First-principles data

When substitutional Zn on the Cu site in SrCu$_{2}$As$_{2}$ (space group I4/mmm) (1 in 10) is calculated with MACE-MPA-0 (machine-learned potential), the ΔE$_{sub}$ is 0.0 eV.
We ran GGA-PBEsol on trinickel silicide (space group P4/mmm) (under +2% of biaxial strain in the (001) plane) and found that its unit-cell edge length a is 3.530 Å and its lattice parameter c is 3.388 Å.
When the (11$\bar{2}$0) facet of CuPt-ordered Ga$_{2}$AsSb (4.2 Å film) is calculated with GGA-PBE, the E$_{vac}$ − E$_{VBM}$ is 5.0 eV.
We ran r2SCAN+rVV10 on substitutional Fe on the Mo site (next to 6 Se) in NbMoSSe$_{3}$ (space group P3m1) (1 in 6) and found that its unit-cell edge length a is 3.356 Å, its lattice parameter c is 25.39 Å, its average distance from the dopant site to its 6 nearest neighbors is 2.467 Å and its volume change per atom is -0.701 %.
When substitutional Bi on the Pb site in PbSiGe$_{2}$ (space group Pmn2$_{1}$) (12.5% Bi) is calculated with GGA-PBE, the DOS within ~0.4 eV of E$_{F}$ is 0.191 states/eV per atom.
Experiment gives Sb2Se3 (orthorhombic, Pbnm setting, Pnma) an ionisation energy of 5.13 eV ((100) face, XPS valence band edge and secondary electron cut-off). We ran r2SCAN+rVV10 on a two-dimensional crystal of antimony selenide (space group Pnma) (2 layers) and found that its E$_{vac}$ − E$_{VBM}$ is 5.1 eV.
When the (001) facet of Sc$_{4}$InN$_{5}$ (space group I4/m) (9.1 Å film) is calculated with GGA-PBE, the electron affinity χ is 2.8 eV.
When Cd2HgS3 (space group Cmc21) is calculated with PET-OMat-S+D3(BJ) (machine-learned potential), the average volume per atom is 25 A^3/atom.
In experiments on AlGaO3 (alloy, R-3c), the band gap is 6.45 eV (film, XPS energy-loss onset). We ran HSE06@PBE on AlGaO$_{3}$ (space group Cm) and found that its calculated E$_{gap}$ is 5.1 eV.
We ran r2SCAN meta-GGA on the (0001) facet of alpha-quartz-type beryllium fluoride (7.0 Å film) and found that its E$_{vac}$ − E$_{VBM}$ is 10.2 eV.
We ran MACE-MPA-0 (machine-learned potential) on the (110) facet of lead chloride (space group Fm$\bar{3}$m) (7.3 Å film) and found that its E$_{surf}$ is 0.2 J m-2.
We ran PET-OMat-S (machine-learned potential) on substitutional Au on the Co site in CoNi$_{2}$Si$_{6}$ (space group P$\bar{3}$m1) (1 in 4) and found that its ΔE$_{sub}$ is 2.6 eV.
When ScInAl$_{2}$O$_{6}$ (space group R3) is calculated with GGA-PBE, the CBM effective mass is 0.41 m_0.
We ran r2SCAN meta-GGA on a thin film exposing the (11$\bar{2}$0) face of AuPdSn$_{2}$ (about 8 Å thick) and found that its DOS within ~0.2 eV of E$_{F}$ is 0.586 states/eV per atom.
We ran vdW-DF-C09 on C substituting for N in TiMoN2 (space group P-3m1) (1 in 18) and found that its DOS within ~0.4 eV of E$_{F}$ is 0.387 states/eV per atom.
When the (11$\bar{2}$0) facet of Al$_{2}$PAs (space group P3m1) (5.9 Å film) is calculated with GGA-PBEsol, the electron affinity χ is 4.6 eV.
Measurements on Au (Fm-3m) find a mean surface energy of 1.4 J/m² (solid-vapor). We ran GGA-PBE on the (0001) facet of hcp gold (space group P6$_{3}$/mmc) (7.2 Å film) (remark: doubtful: the k-mesh, or the interpolation on it, may be too coarse) and found that its E$_{surf}$ is 0.7 J m-2.
When the (001) facet of copper (space group Fm$\bar{3}$m) (9.1 Å film) is calculated with r2SCAN meta-GGA, the DOS within ~0.2 eV of E$_{F}$ is 0.266 states/eV per atom.
When Al$_{2}$CS (space group R3m) is calculated with GGA-PBE, the calculated E$_{gap}$ is 0.0 eV.
When substitutional Fe on the Mn site in manganese titanate-II (1 in 8) is calculated with TPSS, the M$_{tot}$ per cell is 1.002 μ_B and the maximum atom-resolved spin moment is 4.179 μ_B.
When a neutral Li vacancy in ferroelectric LiNbO3 (space group R3c) (40-atom cell) is calculated with GGA-PBE, the M$_{tot}$ per cell is 1 μ_B and the maximum atom-resolved spin moment is 0.110 μ_B.
When the (100) facet of WGeSi (space group I4mm) (8.2 Å film) is calculated with GGA-PBE, the average distance from each atom to its closest neighbor is 2.597 Å, the film thickness (nucleus to nucleus) is 6.782 Å and the shortest interatomic distance d$_{min}$ is 2.520 Å.
When Hf$_{2}$ZrTi$_{5}$N$_{4}$ (space group Amm2) is calculated with GGA-PBEsol, the average nearest-neighbor distance around Hf (CN = 3) is 2.183 Å.
In the lab, SiO2 (amorphous) shows a mean surface energy of 0.26 J/m² (296 K, total surface energy, anhydrous, heat of solution). When the (110) facet of silica (space group C222$_{1}$) (4.4 Å film) is calculated with SCAN (remark: doubtful: it includes the strain energy of another functional's geometry), the E$_{surf}$ is 0.7 J m-2.
When a two-dimensional crystal of GST124 (space group R3m) (2 layers) is calculated with rev-vdW-DF2 (remark: doubtful), the work function φ is 4.4 eV.
When the (010) facet of HfTiN$_{2}$ (space group C2/m) (4.6 Å film) is calculated with GGA-PBE (remark: doubtful: it includes the strain energy of another functional's geometry), the E$_{surf}$ is 2.9 J m-2.
When a neutral Si-on-Co antisite in fluorite-type CoSi2 (space group Fm-3m) (24-atom cell, Co-rich) is calculated with MACE-MPA-0 (machine-learned potential), the E$_{form}$ is 3.7 eV.
When substitutional Ag on the Cu site in IrCo$_{2}$CuAl$_{4}$ (space group R$\bar{3}$m) (1 in 4) is calculated with GGA-PBEsol, the unit-cell edge length a is 4.128 Å, the lattice parameter c is 20.24 Å, the average distance from the dopant site to its 8 nearest neighbors is 2.590 Å and the volume change per atom is 1.413 %.
When HfN (Fm-3m) is measured, the work function is 3.7 eV. We ran DFT-LDA on the (10$\bar{1}$0) facet of hafnium nitride (space group P6$_{3}$/mmc) (5.4 Å film) and found that its work function φ is 3.5 eV.
When ZrTiSi$_{2}$ (space group Pmn2$_{1}$) is calculated with GGA-PBE, the DOS within ~0.4 eV of E$_{F}$ is 0.359 states/eV per atom.
When substitutional Li on the Mg site in KMgAs (space group Pmmn) (under -3% of biaxial strain in the (100) plane (on the ordered crystal's own axes), 1 in 8) is calculated with SevenNet-l3i5+D3(BJ) (machine-learned potential), the ΔE$_{sub}$ is 0.2 eV.
When a two-dimensional crystal of HfZrSe$_{3}$Te (space group Pm) (2 layers) is calculated with DFT-LDA, the calculated E$_{gap}$ is 0.0 eV.